Benchmark for LiYbS2 (R-3m)

Lattice constant a. Measurements give 3.808 Å (tabulated as the in-plane octahedron edge). Calculations give 3.858 Å with r²SCAN and 3.792 Å with PBEsol.

Lattice constant c. In the lab it is 18.54 Å (α-NaFeO2 type, X-ray diffraction). Calculations give 18.29 Å with r²SCAN and 18.16 Å with PBEsol.